compound  space group  system  functional  remark  result  observed
SrSbO$_2$Cl(100) surface  Cmcm  11.3 Å thick film  HSE12  -  ionization energy 6.85 eV  -
intermetallic Sc$_3$HfAl$_8$  Cm  -  r2SCAN+SOC  -  N(E) within ~0.4 eV of E$_F$ 0.443 states/eV per atom  -
Pb4Sn4Se2SbTe5  Cm  close pair  r2SCAN  -  minimum Sb–Sb separation 4.448 Å  -
Cr2As  P4/nmm  (100) surface, 7.0 Å film  LDA  doubtful: it includes the strain energy of another functional's geometry  surface energy 2.27 J/m2  -
intermetallic Ta$_4$Cu$_3$  P6/mmm  neutral copper-site vacancy, 28-site supercell  PBEsol  -  N(E) within ~0.4 eV of E$_F$ 0.841 states/eV per atom  -
indium aluminum arsenide In$_5$AlAs$_6$  P31m  (10-10)-oriented surface, 6.4 Å thick film  r2SCAN  -  CBM depth below vacuum 4.12 eV  -
intermetallic ZrTiCu(100) surface  P4/nmm  4.6 Å thick film  r2SCAN  -  theoretical E$_g$ 0.00 eV  -
MnSe  P63mc  -  PET-OMat-S+D3(BJ) (machine-learned potential)  not the ground state  average volume per atom 24.9 Å3/atom  volume 24.70 Å³/atom (diffraction)
TiGeSe$_4$  I4$_1$/a  -  TASK  -  N(E) within ~0.4 eV of E$_F$ 0.244 states/eV per atom  -
intermetallic IrPd$_3$In$_4$  P4/mmm  neutral antisite palladium on the indium sublattice (next to 6 In, 4 Ir and 4 Pd), supercell size: 32 atoms, reference: pure elements  r2SCAN+SOC  doubtful: it includes the strain energy of another functional's geometry  formation energy E$_f$ 0.54 eV  -
Rb2MnF5  P4/mmm  -  LDA+U  not the ground state  average volume per atom 17.0 Å3/atom  -
RbO$_4$I(001) surface  I4$_1$/a  12.9 Å thick film  BLYP  -  ionization energy 7.56 eV  -
La3P2  R-3m  (11-20) surface, 8.3 Å film  HSE06  -  theoretical E$_g$ 0.00 eV  -
Mn5BeTe6  Cm  -  PBEsol  not the ground state  bulk modulus B$_0$ 37 GPa  -
intermetallic Hf$_2$Pd$_9$Sn  P4/mmm  -  vdW-DF3-opt2  -  N(E) within ~0.4 eV of E$_F$ 0.165 states/eV per atom  -
ordered In$_{0.2}$Ga$_{0.8}$As(010) surface  Cm  4.1 Å thick film  r2SCAN+D3(BJ)  -  CBM depth below vacuum 3.58 eV  -